Computed values

PBE+D3(BJ) gives TaMoSe4 [P-3m1] a volume of 20.5 Å³ per atom.
PET-OMat-S (machine-learned potential) predicts that CsYAg8 [C2/m] has a volume of 27.3 Å³ per atom.
DFT (PBE) predicts that PbFe2O4 [Ama2] (remark: not the ground state) has a volume of 16.4 Å³ per atom.
rev-vdW-DF2 gives Mo2SeTe3 [P3m1] a volume of 24.0 Å³ per atom.
DFT (PBE) predicts that rock-salt BiSe has a volume of 29.3 Å³ per atom. In the lab, BiSe (Fm-3m) shows a volume of 26.87 Å³/atom (diffraction).
MACE-MPA-0 (machine-learned potential) gives MoSiC2 [R3m] a volume of 11.7 Å³ per atom.
DFT (LDA) gives Sn8C5Ge3 [Pm] (pressure: 10 GPa) a volume of 16.6 Å³ per atom.
SevenNet-0 (machine-learned potential) predicts that ThCr2Si2-type BaPd2As2 has a volume of 21.8 Å³ per atom.
revPBE gives HfTaMo2 [P4/mmm] a volume of 17.9 Å³ per atom.
DFT (r2SCAN) gives ThPtPb [P-62m] a volume of 24.6 Å³ per atom.
PET-OMat-S (machine-learned potential) gives PbHgTe2 [R-3m] a volume of 32.2 Å³ per atom.
MACE-MPA-0 (machine-learned potential) predicts that LaTaTe [P4/nmm] (pressure: 2 GPa) has a volume of 28.7 Å³ per atom.
MACE-MPA-0 (machine-learned potential) gives Fe2Ni [Cmme] a volume of 11.7 Å³ per atom.
DFT (r2SCAN) predicts that HfTiGe2Si2 [F222] ((001) biaxial strain, ε = -2.4%) has a volume of 15.3 Å³ per atom.
MEAM (force field) gives Pd3Fe [Fm-3m] a volume of 13.6 Å³ per atom.
PBE+U gives Cu2Ni2O3 [Fddd] a volume of 12.7 Å³ per atom.